Calculated properties

According to MACE-MPA-0 (machine-learned potential), ordered In₀.₇₅Ga₀.₂₅P₀.₂₅As₀.₇₅ (#25) (remark: without LO-TO splitting) has a highest phonon wavenumber at q = 0 (without LO–TO splitting) of 306 1/cm. According to DFT-PBEsol, PtNiGeSi (#26) has a D(E) averaged from about 0.2 eV below to about 0.2 eV above EF of 0.253 states/eV per atom. According to GLLB-SC, an ultrathin sheet of GeSb₂SeTe₃ has a conduction-band effective mass of 0.12 mₑ. At the DFT-PBEsol level, Mo₂VN₃ (#36) shows a ΔEf of -0.82 eV per atom. At the DFT (LDA) level, Ba2TiNbO6 (P4/mmm) shows a D(E) averaged from about 0.2 eV below to about 0.2 eV above EF of 0.203 states/eV per atom. According to SevenNet-l3i5 (machine-learned potential), CaHfO₂F₂ (#160) has a GH of 58.36 GPa, a modulus of elasticity (Hill average) of 151.4 GPa, a C11 of 214.0 GPa, a C12 of 105.0 GPa, a C13 of 82.67 GPa and a C33 of 168.2 GPa. At the DFT (LDA) level, TiSiO4 (Cmmm) shows a Debye temperature from elastic wave velocities of 948.7 K. At the DFT-PBEsol level, Cu4InGa3O8 (P-3m1) (+1% biaxial strain in the (10-10) plane) (remark: doubtful) shows a direction-averaged hole mass mh (harmonic mean) of 1.747 mₑ. When Fe2O3 (R-3c) is measured, the ordered moment is 4.22 μB (powder, for Fe, neutron diffraction). According to TPSS, α-Fe2O3 (R-3c) (remark: doubtful: the run may have ended in a false, metastable or unconverged electronic or spin state) has a direction-averaged hole mass mh (harmonic mean) of 1.400 mₑ and a maximum atom-resolved spin moment of 3.617 μB. At the RPBE level, Pt₃NiGeSi₃ (#6) (under uniaxial strain of -2% in the [100] direction) shows a D(E) averaged from about 0.2 eV below to about 0.2 eV above EF of 0.285 states/eV per atom. At the GFN1-xTB (tight binding) level, ordered Sn₀.₅Si₁.₅GeC (#8) shows a computed VBM–CBM gap of 0.00 eV. At the PBE+U level, Mn2NiV6O18 (P-1) shows a mean atomic volume of 12.1 Å3/atom.